{"compound": "maricite-type sodium iron phosphate", "experimental value": "volume = 11.12 Å³/atom (diffraction)", "method": "r2SCAN", "cell volume per atom [Å^3/atom]": 11}
{"compound": "monoclinic CoVO₄", "space_group": "P2/c", "system": "treated as non-magnetic", "method": "r2SCAN", "cell volume per atom [Å^3/atom]": 9}
{"compound": "monoclinic Li₇N₂Cl", "space_group": "Cm", "method": "r²SCANh", "cell volume per atom [Å^3/atom]": 13}
{"compound": "hexagonal Rb₃Fe₂Cl₉", "space_group": "P6₃mc", "method": "r²SCAN+U+rVV10", "cell volume per atom [Å^3/atom]": 25}
{"compound": "paratellurite (tellurium dioxide)", "experimental value": "volume = 14.70 Å³/atom (diffraction)", "method": "PBE", "cell volume per atom [Å^3/atom]": 16}
{"compound": "Rb2NaMnCl6", "space_group": "I4/mmm", "method": "r²SCAN+U+rVV10", "cell volume per atom [Å^3/atom]": 26}
{"compound": "tetragonal Rb₂PtI₆ (rubidium hexaiodoplatinate)", "space_group": "P4/mnc", "experimental value": "Rb2PtI6 (Fm-3m): volume = 39.20 Å³/atom (diffraction)", "method": "PBE", "cell volume per atom [Å^3/atom]": 43}
{"compound": "ZrPtAl", "space_group": "P-6m2", "method": "r2SCAN", "cell volume per atom [Å^3/atom]": 18}
{"compound": "beta-barium hexafluorozirconate", "experimental value": "volume = 15.02 Å³/atom (293 K, diffraction)", "method": "r²SCAN+rVV10", "cell volume per atom [Å^3/atom]": 15}
{"compound": "CsAlTe2", "space_group": "C2/c", "method": "HSEsol", "cell volume per atom [Å^3/atom]": 40}
{"compound": "orthorhombic RbCd₄Tl", "space_group": "Cmcm", "method": "r2SCAN", "cell volume per atom [Å^3/atom]": 30}
{"compound": "tetragonal InPS₄", "space_group": "I4̄", "experimental value": "volume = 23.87 Å³/atom (diffraction)", "method": "r2SCAN", "cell volume per atom [Å^3/atom]": 25}
{"compound": "Nb4Co2C", "space_group": "Fd-3m", "method": "r2SCAN", "cell volume per atom [Å^3/atom]": 14}
{"compound": "orthorhombic zinc germanium nitride", "space_group": "Pna2₁", "experimental value": "volume = 11.40 Å³/atom (diffraction)", "method": "r²SCANh", "cell volume per atom [Å^3/atom]": 11}
{"compound": "hexagonal FeWN₂", "space_group": "P6₃/mmc", "method": "r²SCAN+rVV10", "cell volume per atom [Å^3/atom]": 10}
{"compound": "cubic CsTaF₆ (cesium hexafluorotantalate)", "space_group": "Fm3̄m", "method": "r2SCAN", "cell volume per atom [Å^3/atom]": 30}
{"compound": "CaRhF6", "space_group": "R-3", "method": "r2SCAN", "cell volume per atom [Å^3/atom]": 15}
{"compound": "LaAuO3", "space_group": "C2/m", "experimental value": "LaAuO3 (Pbcm): volume = 15.02 Å³/atom (diffraction)", "method": "r2SCAN", "cell volume per atom [Å^3/atom]": 15}
{"compound": "orthorhombic CsAuThTe₃", "space_group": "Cmcm", "method": "r²SCAN+rVV10", "cell volume per atom [Å^3/atom]": 36}
{"compound": "Lu3O4I", "space_group": "Cmcm", "method": "PBE", "cell volume per atom [Å^3/atom]": 17}
{"compound": "Na3LiBe4F12", "space_group": "Ia-3", "method": "r²SCAN+rVV10", "cell volume per atom [Å^3/atom]": 9}
{"compound": "tetragonal CoRuMoO₆", "space_group": "P4₂nm", "method": "r²SCAN+rVV10", "cell volume per atom [Å^3/atom]": 10}
{"compound": "orthorhombic potassium niobate", "experimental value": "volume = 12.94 Å³/atom (diffraction)", "method": "r²SCANh", "cell volume per atom [Å^3/atom]": 13}
{"compound": "tetragonal Re₂NiP", "space_group": "I4̄", "method": "r2SCAN", "cell volume per atom [Å^3/atom]": 13}